Calculated properties

crystal & space group & case & functional & remark & result & experiment \\
\hline
LaInSeS & Pm & on the lattice of LaAlSeS & MACE-MPA-0 (machine-learned potential) & - & lowest zone-centre optic mode frequency (negative when imaginary) 31.57 cm-1 & - \\
La5C & R-3m & - & GGA-PBEsol & - & lowest zone-centre optic mode frequency (negative when imaginary) 13.37 cm-1 & - \\
Cd₂Hg₃Te₅ & R3m & - & PET-MAD-S 1.6+D3(BJ) (machine-learned potential) & - & lowest zone-centre optic mode frequency (negative when imaginary) 10.62 cm-1; mean κ_lat (T = 300 K) 0.918 W/(m·K); in-plane (⊥ c) lattice thermal conductivity at 300 K 0.964 W/(m·K); isotropic average of the lattice thermal conductivity tensor at 300 K in the absence of isotopic disorder 0.921 W/(m·K) & Hg0.6Cd0.4Te (alloy, F-43m): thermal conductivity 0.924 W/(m K) (298 K, laser flash) \\
NbSi₄C₅ & I4̄ & - & PET-OMAD-S (machine-learned potential) & - & lowest zone-centre optic mode frequency (negative when imaginary) 213.3 cm-1 & - \\
In₇P₆Sb & R3m & strained +3% in shear between [11̄00] and [112̄0] & PET-OMAD-S (machine-learned potential) & - & lowest zone-centre optic mode frequency (negative when imaginary) 23.14 cm-1 & - \\
LaTiAu₂Zn & I4̄m2 & - & HSE & - & lowest zone-centre optic mode frequency (negative when imaginary) 79.43 cm-1 & - \\
CsCl-type TiRu & - & strained +4.5% in shear between [001] and [110] & r²SCAN & - & lowest zone-centre optic mode frequency (negative when imaginary) 216.6 cm-1 & - \\
Y₂Sc₂GaN₅ & Immm & - & GGA-PBEsol & - & lowest zone-centre optic mode frequency (negative when imaginary) -191.2 cm-1 & - \\
Pb₃C₂Ge & Imm2 & - & DFT-LDA & - & lowest zone-centre optic mode frequency (negative when imaginary) 46.93 cm-1 & - \\
BaZnGe & P6₃/mmc & (0001) biaxial strain, ε = +1.6% & MACE-MPA-0 (machine-learned potential) & - & lowest zone-centre optic mode frequency (negative when imaginary) 60.64 cm-1 & - \\
InGa₄As₅ & Imm2 & - & GGA-PBEsol & - & lowest zone-centre optic mode frequency (negative when imaginary) 50.53 cm-1; mean κ_lat (T = 300 K) 17.60 W/(m·K); isotropic average of the lattice thermal conductivity tensor at 300 K in the absence of isotopic disorder 17.73 W/(m·K) & - \\
CsCdGaCl₆ & P312 & same cell size and shape as CsPbGaCl₆ & r²SCAN & - & lowest zone-centre optic mode frequency (negative when imaginary) 38.84 cm-1; ε_∞ (isotropic average) 2.574; mean long-wavelength refractive index 1.604; Δn (n_e − n_o) -0.126 & - \\
PdSe2 & P-3m1 & on the lattice of PdTe2 & r²SCAN+rVV10 & - & lowest zone-centre optic mode frequency (negative when imaginary) 118.8 cm-1 & - \\
Ti₂CSi & P6₃/mmc & +1.5% (0001) biaxial strain, out-of-plane dimension fixed & PET-MAD-S 1.6 (machine-learned potential) & - & lowest zone-centre optic mode frequency (negative when imaginary) 117.3 cm-1 & - \\
Na₂InRhCl₆ & R3 & - & GGA-PBEsol & - & lowest zone-centre optic mode frequency (negative when imaginary) 70.24 cm-1 & - \\
BaSr₂Sb₂ & P3̄m1 & - & PET-OMAD-S (machine-learned potential) & - & lowest zone-centre optic mode frequency (negative when imaginary) 70.10 cm-1 & - \\
D019 WCo₃ & P6₃/mmc & -3% (0001) biaxial strain, out-of-plane dimension fixed & HSE & doubtful & lowest zone-centre optic mode frequency (negative when imaginary) 121.3 cm-1 & - \\
Ca₂YMg₃ & P4/mmm & - & PET-MAD-S 1.6 (machine-learned potential) & - & lowest zone-centre optic mode frequency (negative when imaginary) 84.44 cm-1 & - \\
Mg₂AgAlSe₄ & I4̄2m & +2.4% (001) biaxial strain, out-of-plane dimension fixed & r²SCAN & - & lowest zone-centre optic mode frequency (negative when imaginary) 50.80 cm-1; ε_∞ (isotropic average) 5.018; mean long-wavelength refractive index 2.240; Δn (n_e − n_o) -0.064 & - \\
Rb₂CdCl₂Br₂ & I4/mmm & - & PET-OMat-S+D3(BJ) (machine-learned potential) & - & lowest zone-centre optic mode frequency (negative when imaginary) 40.90 cm-1 & - \\
Sr3Ga2As4 & C2/m & - & PET-OMAD-S (machine-learned potential) & - & lowest zone-centre optic mode frequency (negative when imaginary) 51.16 cm-1 & - \\
MgCdZn₅O₇ & R3m & - & HSE & - & lowest zone-centre optic mode frequency (negative when imaginary) 35.51 cm-1 & - \\
YGa₂AlN₄ & Pmm2 & same cell size and shape as ScGa₂AlN₄ & r²SCAN & - & lowest zone-centre optic mode frequency (negative when imaginary) 106.3 cm-1; ε_∞ (isotropic average) 5.659; mean long-wavelength refractive index 2.379 & - \\
α-TiPd & - & - & r²SCAN & - & lowest zone-centre optic mode frequency (negative when imaginary) 78.63 cm-1 & - \\